DFT results

Crystal & Space group & Case & Functional & Result & experiment \\
\hline
Mg3ZnO4 & R-3m & -2.25% biaxial strain in the (10-10) plane & optB88-vdW & strain energy Es 10.78 meV/atom; mean in-plane stress σ∥ (positive = tensile) -8.505 GPa & - \\
β-lead dioxide & #136 & - & PBE & volume per atom 15 Å3/atom & volume 13.88 Å³/atom (diffraction) \\
thorium digermanide & #141 & -2.25% (001) biaxial strain & revTPSS & N(E) within ~0.2 eV of EF 0.438 states/eV per atom & - \\
BaPbTi2O6 & Pmm2 & +3% shear strain between [001] and [010] & PBEsol & calculated band gap 2.0 eV & - \\
NbWTi2O8 & P2/m & - & RPBE & N(E) within ~0.4 eV of EF 0.492 states/eV per atom & - \\
PdFe3N & #221 & - & PBE & N(E) within ~0.2 eV of EF 0.806 states/eV per atom; spin polarization ratio near the Fermi energy -70.06 %; polycrystalline shear modulus in the Voigt-Reuss-Hill approximation 86.24 GPa; Young's modulus (Voigt–Reuss–Hill average) 225.8 GPa; C11 326.9 GPa; C12 132.6 GPa & - \\
germanium diselenide & #122 & ε_[001] = +3%, uniaxial & PBEsol & volume per atom 27 Å3/atom & - \\
hafnia & - & 2D form & PBE & mean nearest-neighbor separation 2.104 angstrom; thickness between the outermost atoms 1.928 angstrom; cell parameter a 3.239 angstrom; mean distance between the hafnium site and the 6 closest atoms 2.104 angstrom & - \\